First-principles data

MACE-MPA-0 (machine-learned potential) gives rhombohedral Al4Rh (R-3m) a second-order elastic constant C44 of 35.41 GPa.

PBEsol predicts that rhombohedral ordered In0.5GaAl0.5O3 (R3) (biaxially strained by -4.5% in the (0001) plane) has an average volume per atom of 9.6 Å³/atom.

PBEsol predicts that orthorhombic BiGaAg6 (Pmm2) (biaxially strained by -1.5% in the (001) plane) has a theoretical band-gap energy of 0.00 eV.

PBE gives rhombohedral LaMg2SbO6 (R-3) a directionally averaged hole effective mass (harmonic mean) of 2.241 m_e.

LDA gives CuAu-ordered Ga0.5In0.5Sb (pressurized to 1.5 GPa) (remark: without LO-TO splitting) a highest-frequency Γ mode without LO–TO splitting of 215 cm-1.

PBE predicts that monoclinic ordered W0.25Mo0.75S0.75Te1.25 (Pm) (biaxially strained by +1.6% in the (001) plane) has a directionally averaged hole effective mass (harmonic mean) of 1.430 m_e.

revPBE+D3(BJ) predicts that MgLa2BiO6 (R-3) (at 12 GPa) has a density of states within about 0.2 eV of the Fermi energy of 0.430 states/eV per atom.

SevenNet-0 (machine-learned potential) gives CdSiO3 (Cm) a formation energy from the elements of -1.82 eV atom⁻¹. Experiment gives CdSiO3 (phase not stated) a formation enthalpy of -1189 kJ/mol (298 K).

r2SCAN+rVV10 predicts that trigonal MoZrSe3Te (P3m1) (biaxially strained by -1.6% in the (0001) plane) has a density of states within about 0.2 eV of the Fermi energy of 0.384 states/eV per atom, an energy relative to the unstrained structure of 4.779 meV per atom and an average in-plane stress (tensile positive) of -1.968 GPa.

PBEsol predicts that tetragonal InSc2YN4 (I-4m2) (ε_[110] = +1.6%, uniaxial) has a directionally averaged hole effective mass (harmonic mean) of 0.375 m_e, an energy relative to the unstrained structure of 2.877 meV per atom and a σ (uniaxial, tension positive) of 4.771 GPa.

MACE-MPA-0 (machine-learned potential) predicts that corundum-type indium sulphide has an average volume per atom of 22.6 Å³/atom. Experimentally, it has a volume of 21.83 Å³/atom (diffraction).

PBE+SOC gives rhombohedral InCu (R-3m) a density of states within about 0.2 eV of the Fermi energy of 0.371 states/eV per atom and a mean carrier speed at the Fermi energy of 11.86 10⁵ m/s.